Simulation summary

With rev-vdW-DF2, we obtain for TaReTe4 (P-6m2) (under 4 GPa) a cell length a of 3.577 angstrom, a lattice constant c of 13.01 angstrom, a crystal density of 10.11 g/cm^3, a mean nearest-neighbour (NN) spacing of 2.731 angstrom and a mean distance between the tantalum site and the 6 closest atoms of 2.770 angstrom.
With DFT-PBEsol, we obtain for Ba2CdAs2 (Cmc21) a cell length a of 4.555 angstrom, a unit-cell parameter b of 17.18 angstrom, a lattice constant c of 8.032 angstrom, a crystal density of 5.674 g/cm^3 and a mean nearest-neighbour (NN) spacing of 2.928 angstrom. When it is measured, a = 4.592, b = 17.405, c = 8.053 Å (single crystal, single-crystal X-ray diffraction, on the paper's own axes).
Calculations on Fe2Co3Ni3 (P4mm) (-3% biaxial strain in the (001) plane) with DFT-PBEsol yield a cell length a of 3.382 angstrom, a lattice constant c of 7.216 angstrom, a crystal density of 9.344 g/cm^3, a mean nearest-neighbour (NN) spacing of 2.392 angstrom, a distance from nickel to the closest atom in its first coordination shell of 2.392 angstrom and a maximum first-shell bond length around nickel of 2.485 angstrom.
With rev-vdW-DF2, we obtain for InGaSbCl (P3m1) (under 2 GPa) a cell length a of 3.428 angstrom, a lattice constant c of 19.60 angstrom, a crystal density of 5.689 g/cm^3, a mean nearest-neighbour (NN) spacing of 2.784 angstrom, a distance from chlorine to the closest atom in its first coordination shell of 2.638 angstrom and a maximum first-shell bond length around chlorine of 2.880 angstrom.
With DFT-PBEsol, we obtain for CuGaSe2 (P4/mmm) (uniaxial [001] strain of -3%) a cell length a of 3.728 angstrom, a lattice constant c of 5.010 angstrom, a crystal density of 6.945 g/cm^3, a mean nearest-neighbour (NN) spacing of 2.505 angstrom, a distance from copper to the closest atom in its first coordination shell of 2.505 angstrom and a maximum first-shell bond length around copper of 2.636 angstrom. Measurements on unstrained CuGaSe2 (chalcopyrite, I-42d) find a density of 5.56 g/cm³.
With PBE+D3(BJ), we obtain for BrF3 (Cmc21) (under biaxial strain of -0.5% in the (001) plane) (remark: doubtful) a cell length a of 5.646 angstrom and a unit-cell parameter b of 7.889 angstrom. In the lab, BrF3 (Cmc21) shows a = 5.315, b = 7.305, c = 6.624 Å (diffraction, on the paper's own axes).
Calculations on Sb2O5 (P21/c) (+1.6% biaxial strain in the (100) plane) with DFT-r2SCAN yield a cell length a of 9.695 angstrom, a unit-cell parameter b of 4.925 angstrom, a lattice constant c of 7.323 angstrom, a crystal density of 6.576 g/cm^3, a mean nearest-neighbour (NN) spacing of 1.952 angstrom and a distance from oxygen to the closest atom in its first coordination shell of 1.888 angstrom. When unstrained Sb2O5 (C2/c) is measured, the density is 6.7 g/cm³.
With DFT-PBEsol, we obtain for SrMnSbF (P4/nmm) (uniaxial [001] strain of +3%) a cell length a of 4.170 angstrom, a lattice constant c of 9.648 angstrom, a crystal density of 5.609 g/cm^3, a mean nearest-neighbour (NN) spacing of 2.576 angstrom, a distance from manganese to the closest atom in its first coordination shell of 2.660 angstrom and a maximum first-shell bond length around manganese of 2.948 angstrom.
With DFT-PBEsol, we obtain for WZ InP (uniaxial [0001] strain of +3.6%) a cell length a of 4.119 angstrom, a lattice constant c of 7.057 angstrom, a crystal density of 4.671 g/cm^3, a mean nearest-neighbour (NN) spacing of 2.553 angstrom, a distance from phosphorus to the closest atom in its first coordination shell of 2.553 angstrom and a maximum first-shell bond length around phosphorus of 2.599 angstrom. Experimentally, InP (P63mc) has a = 4.142, c = 6.801 Å (nanostructure, X-ray diffraction). Experimentally, unstrained InP (F-43m) has a density of 4.79 g/cm³ (theoretical density).
Calculations on Hf3NbTi2C6 (C2/m) with DFT-PBE yield a cell length a of 16.61 angstrom, a unit-cell parameter b of 3.199 angstrom, a lattice constant c of 5.533 angstrom, a crystal density of 9.539 g/cm^3, a mean nearest-neighbour (NN) spacing of 2.239 angstrom and a cell angle beta (conventional cell) of 109.5 °.
Calculations on La2TiBiO6 (R3) (under 2 GPa) with DFT-PBEsol yield a cell length a of 5.932 angstrom, a lattice constant c of 14.79 angstrom, a crystal density of 6.972 g/cm^3, a mean nearest-neighbour (NN) spacing of 2.094 angstrom, a distance from titanium to the closest atom in its first coordination shell of 1.872 angstrom and a maximum first-shell bond length around titanium of 1.872 angstrom.
Calculations on Pt3SeS5 (P3m1) (under biaxial strain of -1.5% in the (0001) plane) with rev-vdW-DF2 yield a cell length a of 3.562 angstrom, a lattice constant c of 15.26 angstrom, a crystal density of 8.169 g/cm^3, a mean nearest-neighbour (NN) spacing of 2.411 angstrom, a distance from platinum to the closest atom in its first coordination shell of 2.398 angstrom and a maximum first-shell bond length around platinum of 2.490 angstrom.
Calculations on CoCuAl2 (P4/mmm) with DFT-PBEsol yield a cell length a of 2.854 angstrom, a lattice constant c of 5.928 angstrom, a crystal density of 6.066 g/cm^3 and a mean nearest-neighbour (NN) spacing of 2.478 angstrom.
With DFT-PBEsol, we obtain for PbCdSSe (Pmm2) a cell length a of 4.205 angstrom, a unit-cell parameter b of 5.658 angstrom, a lattice constant c of 4.249 angstrom, a crystal density of 7.074 g/cm^3 and a mean nearest-neighbour (NN) spacing of 2.720 angstrom.
With DFT-PBEsol, we obtain for ordered Mg0.2Zn0.8O (R3m) a cell length a of 3.228 angstrom, a lattice constant c of 39.39 angstrom, a crystal density of 5.127 g/cm^3, a mean nearest-neighbour (NN) spacing of 1.972 angstrom, a distance from zinc to the closest atom in its first coordination shell of 1.972 angstrom and a maximum first-shell bond length around zinc of 1.981 angstrom.
Calculations on TiSn2Se6 (R-3) (under biaxial strain of -0.5% in the (0001) plane) with PBE+D3(BJ) yield a cell length a of 6.543 angstrom, a lattice constant c of 17.34 angstrom, a crystal density of 5.881 g/cm^3, a mean nearest-neighbour (NN) spacing of 2.614 angstrom, a distance from tin to the closest atom in its first coordination shell of 2.722 angstrom and a maximum first-shell bond length around tin of 2.723 angstrom.
Calculations on Ag2NiSn (Fm-3m) (at 3 GPa) with DFT-PBEsol yield a cell length a of 6.340 angstrom, a crystal density of 10.25 g/cm^3, a mean nearest-neighbour (NN) spacing of 2.745 angstrom, a distance from silver to the closest atom in its first coordination shell of 2.745 angstrom, a maximum first-shell bond length around silver of 2.745 angstrom and a ΔV/V_0 of -2.351 %.
Calculations on Ba4HfO6 (R-3c) with DFT-PBE yield a cell length a of 10.45 angstrom, a lattice constant c of 12.93 angstrom, a crystal density of 6.710 g/cm^3, a mean nearest-neighbour (NN) spacing of 2.366 angstrom, a distance from oxygen to the closest atom in its first coordination shell of 2.132 angstrom and a maximum first-shell bond length around oxygen of 2.132 angstrom.
With DFT-PBE, we obtain for MgHgF4 (Cmmm) (-1.6% biaxial strain in the (100) plane) a cell length a of 7.262 angstrom, a unit-cell parameter b of 7.155 angstrom, a lattice constant c of 3.247 angstrom, a crystal density of 5.922 g/cm^3, a mean nearest-neighbour (NN) spacing of 2.048 angstrom and a distance from magnesium to the closest atom in its first coordination shell of 1.957 angstrom.
Calculations on β-WSi2 with DFT-r2SCAN yield a cell length a of 4.581 angstrom, a lattice constant c of 6.613 angstrom, a crystal density of 9.948 g/cm^3, a mean nearest-neighbour (NN) spacing of 2.564 angstrom, a distance from tungsten to the closest atom in its first coordination shell of 2.577 angstrom and a maximum first-shell bond length around tungsten of 2.670 angstrom. Experimentally, it has a = 4.614, c = 6.414 Å (hexagonal) and a density of 10.12 g/cm³ (CrSi2 type (C40), X-ray density).
Calculations on ordered SrBiO2Br0.5Cl0.5 (Amm2) (under biaxial strain of -2.25% in the (001) plane) with DFT-PBE yield a cell length a of 5.577 angstrom, a unit-cell parameter b of 5.697 angstrom, a lattice constant c of 13.21 angstrom, a crystal density of 6.111 g/cm^3, a mean nearest-neighbour (NN) spacing of 2.489 angstrom and a distance from strontium to the closest atom in its first coordination shell of 2.478 angstrom.
With DFT-r2SCAN, we obtain for ZrWC (P3m1) (under biaxial strain of -1.5% in the (11-20) plane) a cell length a of 3.113 angstrom, a lattice constant c of 4.993 angstrom, a crystal density of 11.23 g/cm^3, a mean nearest-neighbour (NN) spacing of 2.169 angstrom, a distance from tungsten to the closest atom in its first coordination shell of 2.127 angstrom and a maximum first-shell bond length around tungsten of 2.151 angstrom.
Calculations on Hf3ScTi4Si8 (Pm) (under biaxial strain of +1.6% in the (001) plane) with DFT-PBEsol yield a cell length a of 6.825 angstrom, a unit-cell parameter b of 3.728 angstrom, a lattice constant c of 10.11 angstrom, a crystal density of 6.437 g/cm^3, a mean nearest-neighbour (NN) spacing of 2.529 angstrom and a distance from hafnium to the closest atom in its first coordination shell of 2.660 angstrom.
With DFT-PBE, we obtain for In2Ga5P7 (R3m) (under biaxial strain of +1.5% in the (0001) plane) a cell length a of 4.042 angstrom, a lattice constant c of 68.08 angstrom, a crystal density of 4.112 g/cm^3, a mean nearest-neighbour (NN) spacing of 2.412 angstrom, a distance from gallium to the closest atom in its first coordination shell of 2.376 angstrom and a maximum first-shell bond length around gallium of 2.450 angstrom.